First-principles data

| compound | space group | system | functional | remark | result | lab value |
|---|---|---|---|---|---|---|
| Mo₂B₃ | No. 63 | - | MACE-MPA-0 (machine-learned potential) | - | volume 9.4 Å³/atom | - |
| HfNbPt₂Si₂ | No. 31 | - | DFT (r2SCAN) | - | volume 15.5 Å³/atom | - |
| LaAg₂AlIn | No. 107 | 3 + 3 superlattice | DFT (r2SCAN) | - | density of states within about 0.4 eV of the Fermi level 0.584 states/eV per atom | - |
| BaMgCoGa2 | P4/mmm | - | DFT (r2SCAN) | - | bulk modulus 62 GPa | - |
| Zr₂Mn₂Co₂SnPb | No. 115 | 1 + 1 superlattice | PET-OMat-S (machine-learned potential) | not the ground state | formation energy -0.06 eV/atom | - |
| YSeF | No. 12 | - | hybrid DFT (HSE06) | - | lattice constant a 9.763 Å; lattice constant b 4.001 Å; lattice constant c 6.852 Å; density 4.862 g/cm³; mean distance to the nearest neighbour 2.489 Å; β of the conventional cell 107.5 ° | - |
| Sr₂MnZnO₂S₂ | No. 156 | - | TM | - | formation energy -1.84 eV/atom | - |
| SrCaGe₂O₆ | No. 51 | 2 + 2 superlattice | hybrid DFT (HSE06) | - | formation energy -2.26 eV/atom | - |
| M-type LuTaO4 | C2/c | - | hybrid DFT (HSE06) | - | calculated band gap 5.74 eV | - |
| IrRhGe₂ | No. 14 | 2 + 2 superlattice | hybrid DFT (HSE06) | - | calculated band gap 0.00 eV | - |
| Y₂Ag₂SiGe | No. 164 | 2 + 2 superlattice | HISS | - | calculated band gap 0.00 eV | - |
| Mo2RhCo | Pmmn | - | SevenNet-0 (machine-learned potential) | - | shear modulus (Hill average) 28.05 GPa; Young's modulus (Hill average) 81.31 GPa; highest zone-centre vibration of the computed cell 223.9 cm⁻¹; Poisson's ratio (Hill average) 0.449; longitudinal speed of sound in a polycrystal 5.381 km/s; transverse speed of sound in a polycrystal 1.635 km/s | - |
| CoRhIn₄ | No. 47 | 2 + 2 superlattice | vdW-DF3-opt2 | - | density of states within about 0.4 eV of the Fermi level 0.598 states/eV per atom | - |
| HfZrCu₂Ga₂ | No. 164 | 1 + 1 superlattice | MACE-MPA-0 (machine-learned potential) | - | volume 16.4 Å³/atom | - |
| CdI2-type VTe₂ | - | - | rev-vdW-DF2 | - | density 6.850 g/cm³; mean distance to the nearest neighbour 2.694 Å; lattice constant a 3.617 Å; lattice constant c 6.551 Å; mean distance from V to its 6 nearest neighbours 2.694 Å | a = 3.689, c = 6.405 Å (CdI2 type) |
| Pb2SeS | R-3m | 2 + 2 superlattice | DFT (r2SCAN) | - | calculated band gap 0.67 eV | PbS0.5Se0.5 (alloy, Fm-3m): band gap = 0.33 eV (300 K) |